First-principles data

Task: estimate the HSE06+D3 result for Cl2FLa [R3m] (+1% axial strain in the [1-100] direction).
Answer: mean electron effective mass 1.28 m_e

Q: What does DFT-LDA give for defect pyrochlore lead metastannate (under 2 GPa)?
A: The density of states within about 0.4 eV of the Fermi level is 0.627 states/eV per atom.

Task: estimate the DFT-LDA result for SrAg2SnS3Se [P21] (remark: doubtful: it includes the strain energy of another functional's geometry).
Answer: formation energy -0.7 eV/atom

Q: What does vdW-DF3-opt2 give for Cu2SiY [Cmcm]?
A: The formation energy is -0.5 eV/atom.

Task: estimate the SevenNet-0 (machine-learned potential) result for lead(IV) sulfide [I4/mcm].
Answer: formation energy -0.3 eV/atom

Task: estimate the r2SCAN meta-GGA result for InNa4S8ScY2 [C2/m] ((100) plane strained biaxially by +2%).
Answer: longest distance from Y to its first shell of neighbours 2.760 Å and strain normal to the (100) plane -1.005 %

Task: estimate the HSE06+D3 result for C10H10F6IN2P [C2/m].
Answer: theoretical smallest direct gap 4.736 eV

Q: What does PET-OMat-S (machine-learned potential) give for FeRhCu2 [P4/mmm]?
A: The elastic constant C44 is 92.22 GPa and the Poisson's ratio (Hill average) is 0.328.

Task: estimate the DFT (PBEsol) result for Cl5CuLi4 [R3m].
Answer: volume 20 Å³/atom

Q: What does HSE06 hybrid DFT give for CsAgS3 [C2/c] (+1% biaxial strain in the (001) plane)?
A: The lattice constant a is 6.284 Å, the lattice constant b is 13.91 Å, the lattice constant c is 7.667 Å, the density is 3.587 g/cm³, the mean distance to the nearest neighbour is 2.426 Å and the shortest distance from Ag to its first shell of neighbours is 2.369 Å.

Q: What does PET-OMat-S+D3(BJ) (machine-learned potential) give for In2SSe [R3m]?
A: The shear modulus (Hill average) is 10.99 GPa, the Young's modulus (Hill average) is 29.18 GPa, the elastic constant C11 is 72.19 GPa, the elastic constant C12 is 21.18 GPa, the elastic constant C13 is 12.32 GPa and the elastic constant C33 is 35.55 GPa.

Task: estimate the r2SCAN meta-GGA result for TaAg2 [Immm] (remark: doubtful).
Answer: density of states within about 0.2 eV of the Fermi level 0.292 states/eV per atom

Q: What does WC give for Cu2LiSc3 [P4/mmm]?
A: The density of states within about 0.2 eV of the Fermi level is 0.839 states/eV per atom.

Task: estimate the rSCAN result for Pt6SnTa [P4/mmm] (remark: doubtful: it includes the strain energy of another functional's geometry).
Answer: formation energy -0.6 eV/atom

Q: What does DFT (PBEsol) give for Pb3SnS4 [Cmmm] (at 3 GPa)?
A: The volume is 24 Å³/atom.

Q: What does HSE06 hybrid DFT give for SSe3Sn5Te [I4mm] (-2% axial strain in the [001] direction) (remark: doubtful: the gap is so narrow that the bands may be crossed or inverted)?
A: The theoretical band gap is 0.1 eV.

Task: estimate the rVV10+U+SOC result for L12 ErPt3.
Answer: largest spin moment on one atom 2.857 μB and largest orbital moment on one atom, in size 1.930 μB

Q: What does r2SCAN meta-GGA give for hafnium nitride [P-62m] ((0001) plane strained biaxially by +3%)?
A: The strain normal to the (0001) plane is -1.386 %.

Q: What does SCAN+rVV10 give for HfSb4Sr2Zr [P2/m]?
A: The density of states within about 0.2 eV of the Fermi level is 0.186 states/eV per atom.

Task: estimate the r2SCAN meta-GGA result for ZnV2Se4 [C2/m].
Answer: volume 19 Å³/atom

Q: What does r2SCAN meta-GGA give for fluorite neptunium dioxide?
A: The net magnetic moment is 1.0 μB/atom.

Task: estimate the rVV10 result for BrCoO [Pmmn].
Answer: volume 16 Å³/atom

Task: estimate the DFT-LDA result for β-indium monoselenide (under 2 GPa) (remark: without LO-TO splitting).
Answer: highest zone-center phonon frequency 240 cm-1
As measured, InSe (P63/mmc) at ambient pressure has a highest zone-centre phonon of 227 cm⁻¹ (micro-Raman at room temperature).

Task: estimate the r2SCAN meta-GGA result for O8Pd3 [R-3].
Answer: density of states within about 0.4 eV of the Fermi level 0.465 states/eV per atom